When SnCdCu2Se3Te [Cm, monoclinic] is calculated with DFT-HSE06, the formation energy is -0.46 eV/atom.
We ran rVV10 on In2Sc3YN6 [P2/m, monoclinic] and found that its formation energy is -1.20 eV/atom.
We ran DFT-r2SCAN on Al3BAs2P2 [Fmm2, orthorhombic] and found that its volume is 19.2 Å³/atom.
When Al2In2PSb3 [P3m1, trigonal] (at the lattice parameters of In2Ga2PSb3) is calculated with DFT-PBEsol, the lowest optical phonon at the zone centre (negative if imaginary) is 29.82 cm⁻¹.
When InVSbF6 [P3, trigonal] is calculated with SCAN+rVV10, the electron effective mass is 0.79 m_e.
When InYS3 [Pnma, orthorhombic] is calculated with DFT-r2SCAN, the volume is 22.1 Å³/atom.
We ran DFT-PBEsol on TiP-type ZrAs [P63/mmc, hexagonal] (initial structure: P63/mmc) and found that its resistivity at 300 K is 30.9 μΩ cm. In the lab, it shows a resistivity of 393 μΩ cm (powder, 300 K, four-lead).
We ran Tersoff (force field) on GeSi3 [I-42d, tetragonal] (-3% uniaxial strain parallel to [100]) and found that its volume is 20.4 Å³/atom.
We ran DFT-r2SCAN on In2CuAsSe2 [I-4m2, tetragonal] (+1.5% (001) biaxial strain) and found that its lattice constant a is 4.275 Å, its lattice constant c is 17.18 Å, its density is 5.565 g/cm³, its mean distance to the nearest neighbour is 2.540 Å, its shortest distance from In to its first shell of neighbours is 2.629 Å and its longest distance from In to its first shell of neighbours is 2.648 Å.
When Al5Ga2As7 [R3m, rhombohedral] is calculated with PET-OMat-S+D3(BJ) (machine-learned potential), the lowest optical phonon at the zone centre (negative if imaginary) is 36.30 cm⁻¹, the mean lattice thermal conductivity at 300 K is 35.02 W/(m K), the lattice thermal conductivity across the c axis at 300 K is 38.70 W/(m K), the lattice thermal conductivity along the c axis at 300 K is 27.64 W/(m K) and the mean lattice thermal conductivity at 300 K with a single isotope of each element is 35.26 W/(m K).
We ran DFT-HSE06 on TiGeP2O [Cc, monoclinic] (remark: doubtful: two programs disagree under PBEsol) and found that its lattice constant b is 6.730 Å.
We ran r2SCAN+rVV10 on ScInSb2S6 [R3m] (-3% biaxial strain in the (0001) plane) and found that its energy relative to the unstrained cell is 18.21 meV/atom and its mean in-plane stress, positive in tension is -4.343 GPa.
When AlTlCu2Se4 [I-4, tetragonal] is calculated with DFT-HSE06, the formation energy is -0.56 eV/atom.
We ran MS2 on KS [P63/mmc, hexagonal] and found that its volume is 30.2 Å³/atom.
When MnCaSi2O6 [R-3, rhombohedral] (-1% uniaxial strain parallel to [11-20]) is calculated with DFT-HSE06, the calculated band gap is 3.40 eV.
We ran vdW-DF on NaK2Br3 [Immm, orthorhombic] and found that its volume is 34.7 Å³/atom.
When TaBa2O4 [I4/mmm, tetragonal] (pressure: 2 GPa) is calculated with DFT-PBEsol, the volume is 15.4 Å³/atom.
When IrGe2 [Pnnm, orthorhombic] is calculated with DFT-PBEsol, the elastic Debye temperature is 333.2 K.
When InScMgCa [F-43m, cubic] is calculated with SOGGA, the elastic constant C44 is 51.32 GPa, the Poisson's ratio (Hill average) is 0.237, the longitudinal speed of sound in a polycrystal is 4.841 km/s, the transverse speed of sound in a polycrystal is 2.842 km/s and the elastic Debye temperature is 323.1 K.
We ran r2SCAN+SOC on LaAg3Al2 [P6/mmm] and found that its density of states within about 0.2 eV of the Fermi level is 0.486 states/eV per atom.
When Ga3NAs2 [P3m1, trigonal] (+2.4% biaxial strain in (10-10), no Poisson relaxation) is calculated with MACE-MPA-0 (machine-learned potential), the lowest optical phonon at the zone centre (negative if imaginary) is 55.89 cm⁻¹.
We ran DFT-r2SCAN on Au2BaSiTe3Se [P1, triclinic] (remark: without LO-TO splitting) and found that its highest zone-center phonon is 384 cm-1.
When NaGeP [P3m1, trigonal] is calculated with DFT (LDA), the elastic constant C13 is 18.04 GPa, the elastic constant C33 is 63.95 GPa, the elastic constant C44 is 17.01 GPa, the Poisson's ratio (Hill average) is 0.238, the longitudinal speed of sound in a polycrystal is 4.945 km/s and the transverse speed of sound in a polycrystal is 2.900 km/s.
We ran DFT-PBEsol on PVO4 [I41/amd] and found that its formation energy is -2.16 eV/atom.